Simulation summary

Al5 Co1 Rh4 in P4/m was studied in PBEsol, where its average volume per atom equals 13 Å³/atom.
Within HSE06, ZrGeO4 in C2/m is found to have a calculated direct gap E_g,dir of 5.607 eV.
Within BLYP, Sm-type elemental lithium (uniaxial strain ∥ [0001]: +2%, transverse dimensions constant) is found to have a DOS near E_F (about ±0.2 eV) of 0.490 states/eV per atom, an average electron speed at the Fermi level of 7.741 10⁵ m/s, an E_strain of 0.692 meV per atom and a uniaxial stress (tension positive) of 0.616 GPa.
ordered AgCl0.5Br0.5 in R-3m was studied in GFN1-xTB (tight binding), where its calculated direct gap E_g,dir equals 1.786 eV.
Within LDA, ordered Si0.5Sn0.5 in Fm-3m is found to have an average volume per atom of 22 Å³/atom.
Within HSE06@PBE, Al1 Ga1 Se3 in Cm is found to have a calculated band gap of 1.4 eV.
Within HSE06, a sheet of GeSb2STe3 is found to have a calculated direct gap E_g,dir of 0.726 eV.
Within PBEsol, Al6 Co1 Ni1 Ru4 in Cmmm (+1% (001) biaxial strain) is found to have a total magnetic moment per atom of 0.0 μ_B/atom.
Within PBE, Ba2TiRuO6 in Fm-3m is found to have an average volume per atom of 13 Å³/atom.
ordered Sn0.2Si0.8C in I-4 was studied in PBE+D3, where its average volume per atom equals 11 Å³/atom.
Within PBE, tetragonal lead(II) titanate in P4mm (ε_[100] = +1.5%, uniaxial) is found to have an average volume per atom of 14 Å³/atom. As measured, unstrained PbTiO3 (P4mm) has a volume of 12.68 Å³/atom (298 K, diffraction).
TiO2 (titanium(IV) oxide) in P3_121 (+2% biaxial (0001) strain at constant perpendicular cell length) was studied in GFN1-xTB (tight binding), where its E_strain equals 5.024 meV per atom and its average in-plane normal stress (+ tensile, − compressive) equals 2.305 GPa.
ordered Hf0.5Ti0.5N in C2/m was studied in PBEsol, where its E_form equals -1.9 eV atom⁻¹.
c-Zr3N4 in I-43d was studied in PBEsol, where its calculated band gap equals 0.8 eV. Experimentally, it has a band gap of 1.6 eV (cubic (c-Zr3N4)).
SnO (tin(II) oxide) in Pmn2_1 (-2.4% (010) biaxial strain) was studied in HSE06@PBE, where its calculated band gap equals 2.2 eV. When unstrained SnO (P4/nmm) is measured, the band gap is 0.7 eV (indirect, approximate).
AlN (aluminium nitride) in P6_3/mmc was studied in LDA, where its calculated band gap equals 1.9 eV. Experimentally, AlN (hexagonal, P63mc) has a band gap of 6.3 eV.
Li2TaNbO6 in R3 was studied in PBE (remark: doubtful), where its electron effective mass m* equals 2.53 m_0.
Within PBEsol, Ge2 Ir3 La1 in P6/mmm (ε_[1-100] = +1.5%, uniaxial) is found to have a DOS near E_F (about ±0.2 eV) of 0.326 states/eV per atom, an E_strain of 3.298 meV per atom and a uniaxial stress (tension positive) of 3.983 GPa.
Within MACE-MPA-0 (machine-learned potential), Co1 Ir2 Ru1 Si8 in P4mm is found to have a B_0 of 166 GPa.
Within PBE, Ag2 F5 Na3 in Immm (ε_[001] = +2%, uniaxial) is found to have an E_strain of 0.766 meV per atom and a uniaxial stress (tension positive) of 0.883 GPa.
Within MACE-MPA-0 (machine-learned potential), GeSi4C in P3m1 is found to have a min. optical phonon freq. at Γ (imag. as negative) of 81.07 cm⁻¹.
Within PET-OMat-S (machine-learned potential), L10 iron palladium in P4/mmm (under 5 GPa pressure) is found to have an average volume per atom of 13 Å³/atom.
LaMg2Al3 in P6/mmm (on the lattice of LaPd2Al3) was studied in PBEsol, where its DOS near E_F (about ±0.2 eV) equals 0.417 states/eV per atom, its G_H equals 67.77 GPa, its modulus of elasticity (Hill average) equals 169.0 GPa, its elastic modulus C11 equals 182.5 GPa, its elastic modulus C12 equals 61.53 GPa and its elastic modulus C13 equals 74.02 GPa.
Within PBEsol, ordered Sn0.5Si0.5C in P3m1 (ε_[1-100] = +3%, uniaxial) is found to have a calculated direct gap E_g,dir of 1.854 eV.